Calculated properties

trigonal SnSiO4 [P-3m1] | BLYP | directionally averaged hole effective mass (harmonic mean) 2.173 m₀
NbSe2, isolated sheet, under an in-plane biaxial strain of -1.5% | DFT-LDA | E_vac − E_F 5.83 eV
willemite-II Si3N4, biaxial ε_∥ = +1%, (001) plane | PBE0@PBE | calculated E_gap 6.13 eV; vs measured: unstrained Si3N4 (amorphous): band gap 5.0 eV (stoichiometric)
trigonal MoAlN2 [P-3m1] | DFT (PBEsol) | crystal density 6.881 g/cc | average nearest-neighbor distance 2.054 Å | a-axis lattice constant 2.825 Å | lattice constant c 5.272 Å | average nearest-neighbor distance at the 6-coordinate Al site 2.007 Å
Zr3VN4 [Pm-3m] | RPBE | magnetization M 0.00 μB/atom
monoclinic Sb2FeAlO6 [C2/m] | DFT (PBEsol) | volume per atom 11.0 Å³/atom
Pt2CoNiSi4 [Pm], at 12 GPa | DFT (PBE) | a-axis lattice constant 5.262 Å | lattice parameter b 3.410 Å | lattice constant c 5.765 Å | crystal density 9.955 g/cc | average nearest-neighbor distance 2.314 Å | average nearest-neighbor distance at the 10-coordinate Co site 2.517 Å
SrCd2Sb2 [P-3m1] | SevenNet-l3i5 (machine-learned potential) | volume per atom 31.6 Å³/atom; vs measured: volume 30.04 Å³/atom (diffraction)
KSc2AgSe4 [P2/m] | PET-MAD-S 1.6 (machine-learned potential) | G_VRH 19.70 GPa | Young's modulus (Voigt–Reuss–Hill average) 51.96 GPa
tetragonal WGeSi [I4mm] | DFT (PBE) | a-axis lattice constant 3.287 Å | lattice constant c 8.086 Å | crystal density 10.82 g/cc | average nearest-neighbor distance 2.650 Å
hexagonal FeLiN [P6_3mc], -1.5% strain applied along the [0001] axis | vdW-DF-C09 | minimum optical phonon frequency ω_min at the Γ point (imaginary modes negative) 75.77 cm-1
tetragonal Al2BiLaO6 [P4/nbm] | PBE0 (remark: doubtful: it includes the strain energy of another functional's geometry) | energy relative to the I-42m ordering 2.930 meV atom⁻¹